DFT results

[PET-OMat-S (machine-learned potential)] tetragonal MoCu2Al (P4/mmm, No. 123) (remark: without LO-TO splitting): ω_max(Γ) = 297 cm-1
[HSE06] Al2TaPO8 (Cmmm), at 6 GPa: calculated E_g = 3.2 eV
[HSE06] rhombohedral Li2CaAg2Sb2 (R-3m, No. 166): D(E) averaged from about 0.2 eV below to about 0.2 eV above E_F = 0.083 states/eV per atom
[PET-OMAD-S (machine-learned potential)] tetragonal YTi2N3 (I4/mmm, No. 139): incompressibility = 211 GPa
[PET-OMAD-S (machine-learned potential)] hexagonal V2GaGe (P6_3/mmc, No. 194): mean atomic volume = 15 A^3/atom
[WC] orthorhombic MgVO3 (Cmcm, No. 63), (010) biaxial strain, ε = -3%: mean atomic volume = 13 A^3/atom; vs measured: unstrained MgVO3 (Cmmm): volume = 13.88 Å³/atom (diffraction)
[optB88-vdW] tetragonal ZrMn2Zn3 (P4/mmm, No. 123): calculated E_g = 0.0 eV
[PBEsol] rhombohedral Cd3Al2S5Se (R3, No. 146), lattice fixed to that of Zn3Al2S5Se: calculated E_g (direct) = 1.938 eV